L12 VPd3
functional: DFT-r2SCAN
volume per atom: 14.6 Å³ per atom
expt.: VPd3 (I4/mmm): volume = 14.34 Å³/atom (diffraction)

InGa3TeSe3 (P3m1), Cl_Se center (site 2 of 3), site fraction 1/12
functional: r2SCAN+D3(BJ)
substitutional energy: 0.73 eV